Task: estimate the DFT-r2SCAN result for Ba$_{2}$ZrTiO$_{6}$ (P4/mmm, tetragonal).
Answer: heat of formation -3.54 eV atom⁻¹

Task: estimate the DFT-PBEsol result for GeSi5C6 (Cm) (on the lattice of PbSi5C6).
Answer: hole eff. mass (directional harmonic avg.) 0.438 m₀

Task: estimate the PET-OMat-S (machine-learned potential) result for Nb3TaCo12 (P4/mmm).
Answer: compression modulus 206 GPa

Q: What does CHGNet 0.3.0 (machine-learned potential) give for Si$_{3}$GeC$_{2}$ (Cc, monoclinic) (ε$_{biax}$ = -1.2% in the (001) plane)?
A: The volume is 13.1 A^3/atom.

Task: estimate the PBE+D3(BJ) result for AuBiAsF (P3m1, trigonal) (remark: doubtful: the cell's symmetry or starting geometry may have kept it from a lower structure).
Answer: heat of formation -0.38 eV atom⁻¹

Task: estimate the MACE-MPA-0 (machine-learned potential) result for C (P43212).
Answer: compression modulus 442 GPa
Measurements on C (diamond, Fd-3m) find a bulk modulus of 440 GPa.

Task: estimate the DFT-PBE result for SnGeSi$_{14}$ (P-42m, tetragonal) (ε$_{biax}$ = -1.6% in the (001) plane).
Answer: out-of-plane strain ε$_{⊥}$ for the (001) orientation 1.208 %

Task: estimate the CHGNet 0.3.0 (machine-learned potential) result for HfTiV2O8 (C222) (remark: without LO-TO splitting).
Answer: highest-frequency Γ mode without LO–TO splitting 734 cm-1

Task: estimate the GFN1-xTB (tight binding) result for Ge$_{3}$Si$_{7}$ (R3m, rhombohedral) (remark: doubtful: the gap is so narrow that the bands may be inverted).
Answer: hole eff. mass (directional harmonic avg.) 0.214 m₀

Task: estimate the SevenNet-0 (machine-learned potential) result for 3C-GaP (remark: without LO-TO splitting).
Answer: highest-frequency Γ mode without LO–TO splitting 287 cm-1
Experimentally, it has a highest zone-centre phonon of 367.3 cm⁻¹ (zinc blende, 300 K, Raman scattering).

Q: What does DFT-PBEsol give for Na$_{2}$RuO$_{3}$ (C2/m, monoclinic)?
A: The total magnetic moment per atom is 0.33 μB per atom.

Task: estimate the DFT-PBEsol result for Hg$_{2}$ZnTe$_{3}$ (C2, monoclinic) (ε$_{biax}$ = -1% in the (100) plane).
Answer: a 7.499 Å, lattice parameter b 4.526 Å, c lattice constant 9.940 Å, ρ 8.367 g/cc, mean NN distance 2.680 Å and shortest Te–X distance (X in the first shell) 2.635 Å

Task: estimate the MACE-MPA-0 (machine-learned potential) result for WMoRu$_{6}$ (P-6m2, hexagonal) (ε$_{biax}$ = -1.5% in the (11-20) plane).
Answer: energy relative to the unstrained structure 13.53 meV per atom and average in-plane stress (tensile positive) -10.14 GPa

Q: What does PET-OMAD-S (machine-learned potential) give for K2As4S7 (C2/c) (remark: without LO-TO splitting)?
A: The highest-frequency Γ mode without LO–TO splitting is 380 cm-1.

Task: estimate the PBE+D3(BJ) result for AlB7P8 (P-6m2) (at 6 GPa).
Answer: a 6.530 Å, c lattice constant 6.123 Å, ρ 2.574 g/cc, mean NN distance 1.864 Å, shortest Al–X distance (X in the first shell) 2.092 Å and longest Al bond length in the first coordination shell 2.092 Å

Q: What does DFT-PBEsol give for MnCoPtNi (Pmm2, orthorhombic)?
A: The volume is 12.3 A^3/atom.

Task: estimate the DFT-PBE result for Fe$_{3}$Ni$_{20}$B$_{6}$ (Fm-3m, cubic).
Answer: a 10.45 Å
Measurements on it find a = 10.501 Å (Cr23C6 type (tau), metastable).

Q: What does DFT-PBEsol give for K$_{2}$AgBi (Cmcm, orthorhombic) (under uniaxial strain of +1.5% in the [100] direction, other dimensions fixed)?
A: The calculated bandgap is 0.65 eV.

Q: What does vdW-DF give for Pb$_{8}$Sb$_{4}$OH$_{2}$ (I4/mmm, tetragonal)?
A: The volume is 29.6 A^3/atom.

Task: estimate the vdW-DF-cx result for Zr$_{3}$Ta$_{3}$In$_{4}$ (Amm2, orthorhombic).
Answer: density of states within about 0.2 eV of the Fermi energy 0.809 states/eV per atom

Q: What does DFT-r2SCAN give for Sc$_{2}$In$_{2}$Al$_{3}$N$_{7}$ (R3m, rhombohedral)?
A: The volume is 10.4 A^3/atom.

Q: What does DFT-r2SCAN give for TaVO$_{5}$ (Pm, monoclinic)?
A: The calculated bandgap is 0.89 eV.

Task: estimate the DFT-PBEsol result for HfGeO$_{4}$ (Pmn2$_{1}$, orthorhombic) (ε$_{biax}$ = +0.8% in the (001) plane).
Answer: longest Hf bond length in the first coordination shell 2.088 Å and out-of-plane strain ε$_{⊥}$ for the (001) orientation -1.223 %

Task: estimate the DFT-r2SCAN result for a 2D sheet of VTe$_{2}$.
Answer: total magnetic moment per atom 0.46 μB per atom

Task: estimate the DFT-PBE result for BaAlSiH (P3m1, trigonal) (ε$_{biax}$ = +0.5% in the (0001) plane).
Answer: calculated direct gap E$_{g}$,dir 1.151 eV

Task: estimate the GW (G₀W₀@PBE) result for Pb$_{2}$TiHfO$_{6}$ (Amm2, orthorhombic).
Answer: calculated bandgap 2.72 eV

Task: estimate the DFT-PBE result for orthorhombic AuTe₂I (Pmma, orthorhombic) (-3% biaxial strain in the (001) plane).
Answer: volume 31.6 A^3/atom
Experiment gives unstrained AuTe2I (Pmma) a volume of 30.24 Å³/atom (diffraction).

Q: What does DFT-PBE give for FeSi (P2$_{1}$3, cubic) (using the RuSi cell parameters)?
A: The elastic stiffness constant C$_{44}$ is 80.30 GPa, the maximum atom-resolved spin moment is 1.190 Bohr magnetons, the Poisson's ratio from the Hill-averaged bulk and shear moduli is 0.132, the aggregate compressional wave velocity V$_{P}$ is 5.243 km/s, the aggregate shear-wave velocity V$_{S}$ is 3.414 km/s and the elastic-constant Debye temperature T$_{D}$ is 470.7 K.
As measured, unstrained FeSi (P213) has a C44 of 125.2 GPa (single crystal, 300 K) and a Debye temperature of 690 K (from elastic constants, ultrasonic elastic constants).

Task: estimate the r²SCAN+D3(BJ) result for GaIn$_{2}$Sb$_{3}$ (Cmcm, orthorhombic).
Answer: density of states within about 0.4 eV of the Fermi energy 0.512 states/eV per atom

Q: What does DFT-PBEsol give for BaPd$_{2}$CSe (P4mm, tetragonal) (+2% biaxial strain in (100), no Poisson relaxation)?
A: The density of states within about 0.2 eV of the Fermi energy is 0.359 states/eV per atom, the energy relative to the unstrained structure is 5.848 meV per atom and the average in-plane stress (tensile positive) is 2.654 GPa.

Task: estimate the rev-vdW-DF2 result for HfPtS4 (P2/m).
Answer: volume 20.4 A^3/atom

Q: What does PET-OMAD-S (machine-learned potential) give for TiNbGe2Si2 (C2) (+2.25% shear strain between [100] and [010])?
A: The energy relative to the unstrained structure is 2.273 meV per atom and the τ$_{shear}$ is 2.212 GPa.